First-principles data

HSE06@PBE gives Zn5S4Se (Cm) a calculated widest gap near the Fermi level of 2.743 eV and a calculated gap between filled and empty levels of 2.743 eV.
PBE+D3(BJ) predicts that a freestanding sheet of HfVSe₄ (P2/m) (1 layer) has a work function of 5.36 eV.
BLYP gives the Ru₅Si₃ (100) surface (Pbam) (13.0 Å film) (remark: doubtful: it includes the strain energy of another functional's geometry) a surface energy of 1.60 J/m2.
PBE+D3(BJ) predicts that a freestanding sheet of bismuth tellurochloride (BiTeCl) (P6₃mc) (1 layer) has a calculated smallest direct gap of 1.846 eV. When bulk BiTeCl (polar hexagonal layered, P63mc) is measured, the band gap is 0.7 eV (optical spectroscopy).
rev-vdW-DF2 predicts that MnP2SnS6 (C2) has a formation energy of -0.44 eV/atom.
r²SCAN0 predicts that Na₂GeS₃ (Cmc2₁) has a calculated band gap of 4.61 eV.
MACE-MPA-0 (machine-learned potential) gives a neutral Mg vacancy in dolomite CaMgC₂O₆ (40-atom cell, from the pure elements) a formation energy of 7.99 eV.
PBE gives Mg substituting for Sc in C15 ScIr2 (Fd-3m) (1 in 8) a substitution energy of 1.50 eV.
PBE predicts that the beta-gallium nitride (110) surface (9.6 Å film) has an electron affinity of 4.17 eV. In experiments on GaN (P63mc), the electron affinity is 4 eV.
PBE gives a film, in (110) orientation, of HfNiSi (about 10 Å thick (on the ordered crystal's own axes), with V for the outermost Hf) a net magnetic moment of 0.14 μB/atom.
PBE gives the (110) surface of L10 NiFe (P4/mmm) (8.9 Å film) a surface energy of 2.35 J/m2.
PBE predicts that the TiGeO₄ (001) surface (P4̄2₁m) (11.8 Å film) has a calculated smallest direct gap of 1.506 eV.
PBE predicts that a P dopant on a C site (site 1 of 4) in GeSi₄C₄Sn (P3m1) (1 in 12) has a density of states within about 0.4 eV of the Fermi level of 0.173 states/eV per atom.
LDA gives the (001) surface of gamma-TiCu (P4/nmm) (5.8 Å film) (remark: doubtful: it includes the strain energy of another functional's geometry) a surface energy of 3.03 J/m2.
HSE06 predicts that a sheet of ZrSnS4 (P2/m) (2 layers) has a calculated band gap of 1.10 eV.
r²SCAN predicts that LaScSi₂O₇ (C2) has a lattice constant a of 6.942 Å, a lattice constant b of 8.808 Å and a lattice constant c of 4.676 Å.